Calculated properties

InSbSe3 (R3m) was studied in rVV10, where its volume equals 27.5 Å³/atom. Within GGA-PBE, CsCl-type CoGa is found to have a volume of 12.1 Å³/atom. In the lab, it shows a volume of 11.92 Å³/atom (diffraction). ZrTa2Au (Ama2) was studied in GGA-PBEsol, where its volume equals 18.2 Å³/atom. Within GGA-PBEsol, AuInTe2 (R3m) is found to have a volume of 32.9 Å³/atom. Within MACE-MPA-0 (machine-learned potential), CsFe2As2 (I4/mmm) is found to have a volume of 22.1 Å³/atom. Within EAM (force field), FePt2Ni (Pmm2) is found to have a volume of 12.5 Å³/atom. ilmenite-type MgSnO3 (R-3) was studied in GGA-PBE, where its volume equals 11.7 Å³/atom. Within DFT-LDA, MgZnSe2 (P6_3mc) is found to have a volume of 24.0 Å³/atom. In5P4As (R3m) was studied in GGA-PBE, where its volume equals 27.1 Å³/atom. Cd5S4Te (I-4m2) was studied in AM05, where its volume equals 27.2 Å³/atom. In3AlSe4 (P3m1) was studied in PBE+D3(BJ), where its volume equals 27.9 Å³/atom. CdMg4ZnSe6 (P3m1) was studied in SevenNet-0 (machine-learned potential), where its volume equals 26.9 Å³/atom. Tl2ZnI2Cl2 (P2_1) was studied in GGA-PBE, where its volume equals 37.4 Å³/atom. Within MACE-MPA-0 (machine-learned potential), La4Hf3TiO14 (R-3m) is found to have a volume of 14.0 Å³/atom. Ti3CrN4 (C2/m) was studied in GGA-PBEsol, where its volume equals 9.0 Å³/atom. NaYBi (I4/mmm) was studied in PET-OMAD-S (machine-learned potential), where its volume equals 31.5 Å³/atom.